Computed values

We ran r²SCAN on CdMg5SSe5 (P3m1) and found that its calculated Eg (direct) is 2.751 eV. When In7GaSe4S4 (P3m1) is calculated with B1WC, the calculated Eg (direct) is 1.324 eV. When PdS2Br6 (P-1) is calculated with N12, the calculated Eg (direct) is 1.111 eV. When Hf3Si5C8 (P3m1) is calculated with HSE, the calculated Eg (direct) is 1.957 eV. We ran HSE on ZnTe (P4_2/mnm) and found that its calculated Eg (direct) is 2.242 eV and its median optical transition energy is 5.363 eV. When ZnTe (cubic, F-43m) is measured, the band gap is 2.25 eV (300 K). When C4H10Se (P1) ((010)-plane biaxial strain: +0.5%) is calculated with DD-r²SCANH, the calculated Eg (direct) is 6.613 eV. We ran HSE on BAl6P2As5 (Imm2) (-0.5% biaxial strain in the (001) plane) and found that its calculated Eg (direct) is 1.462 eV. When pyrite-type GeN2 (uniaxially strained by -2% along [111]) is calculated with r²SCAN, the calculated Eg (direct) is 3.563 eV. When Y4H11F (Cm) (in the La4H11F lattice) is calculated with HSE (remark: doubtful: a control may not isolate what it is meant to, or may not be quite as described), the calculated Eg (direct) is 2.220 eV. We ran GFN1-xTB (tight binding) on W3ZrS7Te (P3m1) (at a pressure of 1 GPa) (remark: doubtful: it relaxed to a cell whose proportions differ from the given one's by over 8%) and found that its calculated Eg (direct) is 0.559 eV. We ran GGA-PBEsol on CaMgAl2O5 (Cm) and found that its calculated Eg (direct) is 3.147 eV. When Cu2ZnHfS4 (Pmn2_1) is calculated with HSE, the calculated Eg (direct) is 2.623 eV and the hole effective mass (harmonic mean over directions) is 0.900 m0. We ran optB88-vdW on InB2N3 (P6_3/m) (at a pressure of 3 GPa) and found that its calculated Eg (direct) is 1.674 eV. When PbZn3Se2Te2 (Pmm2) is calculated with HSE, the calculated Eg (direct) is 2.005 eV. When ramsdellite TiO2 (Pnma) ((100)-plane biaxial strain: +2%) is calculated with HSE, the calculated Eg (direct) is 4.179 eV, the strain energy is 6.681 meV per atom and the mean biaxial stress (tension positive) is 4.582 GPa. When unstrained TiO2 (anatase, I41/amd) is measured, the smallest direct gap is 3.5 eV. We ran HSE03 on Ca3GeO (Imma) and found that its calculated Eg (direct) is 0.487 eV. In the lab, it shows an optical gap of 0.8 eV (from a Tauc plot for a direct gap, at room temperature, by diffuse reflectance, on a pressed powder).